First-principles data

* Ni<sub>5</sub>Al<sub>3</sub> intermetallic (space group P3m1): HSE (remark: doubtful) average volume per atom 12.4 A^3/atom
* 3R-LaCuO<sub>2</sub>, -0.8% biaxial strain parallel to (10-10): GGA-PBEsol average volume per atom 17.5 A^3/atom; vs observed: unstrained LaCuO2 (R-3m): volume = 18.10 Å³/atom (diffraction)